Crystal & Symmetry & Case & measured & Theory & Remark & Magnetic moment per atom [μB per atom] \\
\hline
Se$_8$TaTi$_2$V & Cmm2, no. 35 & - & - & PBEsol & - & 0.13 \\
HfWTi2O8 & C222 & +3% biaxial strain in the (001) plane, other dimensions held & - & PBEsol & - & 0.14 \\
La$_3$Ni$_8$Si$_6$ & Fmmm, no. 69 & - & - & PBE & - & 0.00 \\
O$_9$Sn$_2$Sr$_3$V & C2/c, no. 15 & - & - & PBE+U & - & 0.07 \\
VMn3O8 & Pmmm & +1.5% biaxial strain in the (010) plane, other dimensions held & - & PBE & doubtful & 0.32 \\
PaBr$_4$ (protactinium(IV) bromide) & I4$_1$/amd, no. 141 & - & - & r²SCAN & - & 0.20 \\
HfV & Cmmm & on the lattice of TaV & - & WC & - & 0.00 \\
Co$_3$S$_2$Sn$_2$ & R$\bar{3}$m, no. 166 & - & net moment = 0.129 μB/atom (roughly, at 2 K, by SQUID magnetometry, on a single crystal) & PBE & - & 0.11 \\